First-principles data

monoclinic FeHPO4 [P2_1] by r2SCAN+U+rVV10 -> theoretical least direct gap 3.44 eV
rhombohedral Cs6PI3 [R-3c] by HSE06 -> theoretical least direct gap 0.83 eV
demicheleite-(Cl) (BiSCl) by HSE06 -> theoretical least direct gap 2.66 eV [lab value: band gap = 1.9 eV (powder)]
CsMnFeS3 [C2221] by r²SCAN -> theoretical least direct gap 0.95 eV